Within DFT (LDA), a two-dimensional structure of Sb2SeTe2 (remark: doubtful) is found to have an ionization energy of 5.6 eV.
Within DFT (PBEsol), ordered Sn0.75Si0.25Se2 (C2/m, no. 12) is found to have a density of 5.757 g/cm³, a mean distance to the nearest neighbour of 2.553 Å, a lattice constant a of 12.14 Å, a lattice constant b of 7.698 Å, a lattice constant c of 6.273 Å and a β of the conventional cell of 91.24 °.
Al2InGaO6 (R3) was studied in GW (G0W0@PBE), where its calculated smallest direct gap equals 5.357 eV.
SSeSi (P3m1, no. 156) was studied in PET-MAD-S 1.6+D3(BJ) (machine-learned potential), where its elastic constant C44 equals 12.01 GPa.
Within DFT (LDA), BN (Fmm2, no. 42) (remark: without LO-TO splitting) is found to have a highest zone-center phonon of 1419 cm⁻¹. In experiments on BN (hexagonal, AA' stacking, P63/mmc), the highest zone-centre phonon is 1367 cm⁻¹ (infrared spectroscopy).
Within GW (G0W0@PBEsol), 4H-CSi (2 GPa) is found to have a calculated band gap of 3.1 eV. As measured, CSi (4H, P63mc) at ambient pressure has a band gap of 3.2 eV (scanning tunnelling spectroscopy).
Al3As3In2Sb2 (R3m, no. 160) was studied in MACE-MPA-0 (machine-learned potential), where its formation energy equals -0.2 eV per atom.
S2SnTaTe2 (Imm2, no. 44) was studied in DFT (PBEsol), where its formation energy equals -0.5 eV per atom.